Crystal & Space group & System & Functional & Remark & Result & observed \\
\hline
cubic TaRb$_{2}$Cl$_{6}$ & #225 & - & LDA & - & density of states within about 0.2 eV of the Fermi level 0.831 states/eV per atom & - \\
cubic GaCe$_{3}$N & #221 & - & r²SCAN & doubtful & formation energy -0.95 eV per atom & - \\
SiSe2 & Ibam & - & rVV10 & doubtful: it relaxed to a cell whose proportions differ from the given one's by over 8% & volume 28.2 Å³ per atom & volume 28.25 Å³/atom (diffraction) \\
Sc6Pd3LiAg2 & Immm & - & r2SCAN+D3(BJ)-ATM & - & volume 18.5 Å³ per atom & - \\
orthorhombic NbHf$_{3}$CN$_{3}$ & #71 & - & PBEsol & - & formation energy -1.55 eV per atom & - \\
tetragonal Ru$_{3}$WSi$_{2}$ & #123 & - & PBEsol & - & elastic constant C33 479.8 GPa; elastic constant C44 124.6 GPa; Drude plasma energy (mean over directions) 5.571 eV; Drude plasma energy (in the basal plane) 6.330 eV; Drude plasma energy (along c) 3.600 eV; resistivity times mean free path, ρλ (mean over directions) 11.01 10⁻¹⁶ Ω m² & - \\
Zn4STe3 & Pmm2 & - & r²SCAN & - & formation energy -0.63 eV per atom & - \\
tetragonal TiCo$_{2}$Si$_{2}$ & #139 & constrained to the Co$_{2}$HfSi$_{2}$ lattice & HSE06 & - & density of states within about 0.2 eV of the Fermi level 0.365 states/eV per atom & - \\
orthorhombic ordered Sc$_{0.25}$Al$_{0.75}$N & #38 & under 20 GPa & r²SCAN & - & lattice constant a 3.078 Å; lattice constant b 6.212 Å; lattice constant c 8.743 Å; density 3.615 g/cm³; mean distance to the nearest neighbour 1.862 Å; shortest distance from Al to its first shell of neighbours 1.820 Å & - \\
trigonal Zn$_{3}$Cd$_{3}$SeTe$_{5}$ & #156 & uniaxially strained by +3% along [0001], zero transverse strain & Stillinger-Weber (force field) & without LO-TO splitting & highest zone-center phonon 282 cm⁻¹ & - \\
triclinic SeTe$_{2}$ & #1 & - & HSEsol & doubtful: the cells may differ in a second way, such as a distortion that only some of them made, so their differences needn't come from the stated change & calculated smallest direct gap 1.132 eV & - \\
cubic ZrNH & #216 & - & r²SCAN & without LO-TO splitting & highest zone-center phonon 1156 cm⁻¹ & - \\
monoclinic InSc$_{3}$Sr$_{2}$O$_{8}$ & #8 & +0.75% biaxial strain parallel to (100) & HSE06 & - & calculated band gap 4.78 eV & - \\
orthorhombic SnTi$_{2}$ & #65 & - & r²SCAN & - & lowest optical phonon at the zone centre (negative if imaginary) 106.9 cm⁻¹ & - \\
cubic AlAgAuY & #216 & - & r2SCAN-L & - & formation energy -0.49 eV per atom & - \\
Ca2Au2AsP & P3m1 & - & r²SCAN & doubtful & elastic constant C44 26.81 GPa; Poisson's ratio (Hill average) 0.289; longitudinal speed of sound in a polycrystal 4.038 km/s; transverse speed of sound in a polycrystal 2.201 km/s; elastic Debye temperature 262.4 K & - \\